DFT results

formula & space group & case & method & remark & IP [eV] & experiment \\
\hline
Ge & P43212 & (001) surface, 5.3 Å film, hydrogen-capped & r2SCAN meta-GGA & - & 5.42 & - \\
InGa2N3 & Imm2 & (010) surface, 15.0 Å film & DFT (PBE) & - & 5.81 & - \\
Na2S & - & thin (111)-oriented layer, roughly 11 angstroms thick & MS2 & - & 4.17 & - \\
MgGeO3 & C2/m, No. 12 & (100) facet, 5.3 Å thick layer & DFT-LDA & - & 6.57 & - \\
Zr3TiSe8 & Pmm2, No. 25 & two-dimensional crystal, 2 monolayers & PBE+D3(BJ) & doubtful & 5.50 & - \\
rutile (TiO2) & - & (110) facet, 16.2 Å thick layer & DFT-LDA & - & 7.63 & ionisation energy 8 eV ((110) face) \\
α-GeSe & Pnma & sheet, 4 layers & HSE06@PBE & - & 4.77 & GeSe (orthorhombic (GeS-type, Pnma)): ionisation energy 5.47 eV (photoemission) \\
wurtzite SiGe & P63mc & (10-10) surface, 16.9 Å film, hydrogen-capped & HSE06@PBE & - & 4.64 & - \\
InGaSe2 & R3m & sheet, 3 layers & DFT-LDA & doubtful & 5.71 & - \\
MgZnSe2 & R-3m, No. 166 & (10-10) facet, 6.6 Å thick layer & revPBE+D3(BJ) & - & 4.72 & - \\
BiSbSeTe2 & - & two-dimensional crystal & DFT (PBE) & doubtful & 5.22 & - \\
In2PAs & P3m1, No. 156 & (11-20) facet, 6.3 Å thick layer & DFT (PBE) & - & 5.25 & - \\
TiSiN2O & Cc & (010) surface, 5.8 Å film & HSEsol & - & 6.10 & - \\
MoSTe & R3m & sheet, 1 layer & PBE+D3(BJ) & doubtful & 4.43 & - \\
CuTlSe2 & I-42d & (110) surface, 8.3 Å film & HSE06 hybrid DFT & - & 5.42 & - \\
LiInS2 & - & thin (11-20)-oriented layer, around 8 Å in thickness, indices relative to the ordered structure's axes & r2SCAN meta-GGA & - & 6.69 & - \\
chalcopyrite AgGaS2 & I-42d & (110) surface, 8.2 Å film & DFT (PBE) & - & 5.95 & - \\
PdPtTe2S2 & - & sheet & RPBE & - & 4.75 & - \\
monoclinic HfO2 & - & (001) facet, 5.2 Å thick layer & HSE06@PBE & - & 8.38 & - \\
zincblende GaN & F-43m, No. 216 & (110) facet, 7.9 Å thick layer & PBE0@PBE & - & 7.02 & GaN (P63mc): ionisation energy 7.5 eV (p-type; sum of electron affinity and band gap) \\
BiPO4 & Cmcm & (001) surface, 14.4 Å film & DFT (PBEsol) & - & 7.27 & - \\
rock-salt SrTe & Fm-3m & (110) surface, 9.4 Å film & PW91 & - & 4.28 & - \\
β-HfNI & - & two-dimensional crystal, 1-layer slab & HSE03 & - & 5.42 & - \\
cristobalite-like GeSe2 & I-42d, No. 122 & (110) facet, 6.1 Å thick layer & HSE06@PBE & - & 6.05 & - \\